Computed values

## GaInCu2O4 (space group C2/m, No. 12), uniaxial strain ∥ [001]: +1%
DFT-PBEsol results
remark: doubtful
directionally averaged hole effective mass (harmonic mean): 2.444 m_e

## Zr2Ti2Si3Ge (space group Pm), +2.4% biaxial strain in the (100) plane
PET-OMat-S (machine-learned potential) results
mean atomic volume: 17.3 Å³/atom

## Ti2LaKO6 (space group I-42m, No. 121)
MACE-MPA-0 (machine-learned potential) results
lowest zone-center optical phonon frequency (negative if imaginary): -108.2 cm-1

## TaTiSiGe (space group Pmmm, No. 47), (001) in-plane biaxial strain of -4.5%, no out-of-plane cell relaxation
DFT-PBEsol results
average nearest-neighbour interatomic distance: 2.520 Å
smallest first-neighbour distance of silicon: 2.503 Å
maximum first-shell bond length around silicon: 2.932 Å

## Cr2Co2SrO8 (space group R-3, No. 148)
PBE+U results
mean atomic volume: 12.2 Å³/atom

## h-BN, biaxially strained by +1.2% in the (0001) plane
DFT-r2SCAN results
average electron effective mass: 0.54 m_e

## ZnTe (space group F-43m, No. 216)
DFT-PBE results
remark: without LO-TO splitting
ω_max(Γ): 170 cm-1
experimental value: highest zone-centre phonon = 177 cm⁻¹ (zinc blende, single crystal, 300 K, off-resonance Raman)

## Ga2AlAs3 (space group P-4m2), +1.5% biaxial strain in the (110) plane
DFT-PBEsol results
directionally averaged hole effective mass (harmonic mean): 0.100 m_e
ΔE vs. the undeformed cell: 3.386 meV per atom
average in-plane stress (σxx + σyy)/2 (tensile > 0): 1.580 GPa